DFT results

Compound & Space group & System & Method & Result & experimental value \\
\hline
hcp Y & - & - & PW91 & density of states within about 0.2 eV of the Fermi level 1.951 states/eV per atom; mean Fermi velocity 2.579 10⁵ m/s & - \\
sphalerite-type CdTe & - & at 4 gigapascals & PW91 & calculated smallest direct gap 0.947 eV & CdTe (β, F-43m) at ambient pressure: band gap 1.44 eV (300 K) \\
B1 PbS & - & at 4.5 gigapascals & r²SCAN & lattice constant a 5.842 Å; density 7.969 g/cm³; mean distance to the nearest neighbour 2.921 Å; shortest distance from Pb to its first shell of neighbours 2.921 Å; longest distance from Pb to its first shell of neighbours 2.921 Å; change in volume -6.512 % & PbS (cubic, Fm-3m) at ambient pressure: a = 5.936 Å (299 K); PbS (rock salt, Fm-3m) at ambient pressure: density 7.6 g/cm³ (300 K) \\
D022 TaAl$_{3}$ & I4/mmm & at 9 gigapascals & PBEsol & density of states within about 0.2 eV of the Fermi level 0.139 states/eV per atom; Drude plasma energy (mean over directions) 2.011 eV; Drude plasma energy (in the basal plane) 1.980 eV; Drude plasma energy (along c) 2.073 eV; resistivity times mean free path, ρλ (mean over directions) 53.38 10⁻¹⁶ Ω m²; resistivity times mean free path, ρλ (in the basal plane) 59.63 10⁻¹⁶ Ω m² & - \\
rutile ZnF2 & P42/mnm & - & PBEsol & bulk modulus 113 GPa & bulk modulus 105.2 GPa (adiabatic) \\
tetragonal Be$_{2}$SeS & P$\bar{4}$m2 & - & PET-MAD-S 1.6+D3(BJ) (machine-learned potential) & mean lattice thermal conductivity at 300 K 89.31 W/(m K); lattice thermal conductivity across the c axis at 300 K 97.43 W/(m K); lattice thermal conductivity along the c axis at 300 K 73.08 W/(m K); mean lattice thermal conductivity at 300 K with a single isotope of each element 123.5 W/(m K) & - \\
B20 CoSi & P2$_{1}$3 & - & PET-OMAD-S (machine-learned potential) & bulk modulus 226 GPa & bulk modulus 207 GPa \\
BeTe & F-43m & +1% uniaxial strain along [111], other dimensions held & PBE+D3(BJ) & mean electron mass 0.29 m_e & - \\
rock-salt CsCl & Fm-3m & - & PBE & volume 44.2 Å³/atom & volume 43.24 Å³/atom (diffraction) \\
Rb3KF4 & Pm-3m & - & PBEsol & bulk modulus 30 GPa & - \\
hexagonal Li3P & P63/mmc & +1% biaxial strain in the (11-20) plane & PBEsol & mean electron mass 0.29 m_e & - \\
tetragonal CdZnO$_{2}$ & P$\bar{4}$m2 & - & PBE & volume 14.4 Å³/atom & - \\